rhombohedral MgLa2SnO6 in R-3, No. 148 was studied in B3LYP (remark: without LO-TO splitting), where its highest zone-center phonon frequency equals 662 cm⁻¹. Experiment gives MgLa2SnO6 (P21/c) a highest zone-centre phonon of 668.6 cm⁻¹ (powder, Raman).

monoclinic Ag2ZnSiS2Se2 in C2, No. 5 was studied in r²SCAN, where its hole mass (harmonic mean over directions) equals 1.028 m_e.

tetragonal Sc2TiGeN in P4/mmm, No. 123 was studied in r²SCAN (remark: doubtful: a missing or small moment may come from starting with too little spin, or none), where its density of states within about 0.2 eV of the Fermi level equals 0.841 states/eV per atom.

Within PBEsol, cubic ScZr3C in Pm-3m, No. 221 is found to have a bulk modulus of 125 GPa.

Within LDA, trigonal TaNbSi3C5 in P3m1, No. 156 (at 4.5 gigapascals) is found to have a volume of 11.4 Å³ per atom.

K6O2S in P-31m was studied in PBEsol (remark: without LO-TO splitting), where its highest zone-center phonon frequency equals 292 cm⁻¹.

Within r²SCAN+D3(BJ), rhombohedral K2HfI6 in R-3, No. 148 is found to have a density of 4.564 g/cm³, a mean distance to the nearest neighbour of 2.995 Å, a lattice constant a of 8.143 Å, a lattice constant c of 19.35 Å and a mean distance from the K site to its 6 nearest neighbours of 3.668 Å.

CaMg2Pd3 in P4/mmm (on the lattice of CaMg2Ag3) was studied in optPBE-vdW (remark: without LO-TO splitting), where its highest zone-center phonon frequency equals 220 cm⁻¹.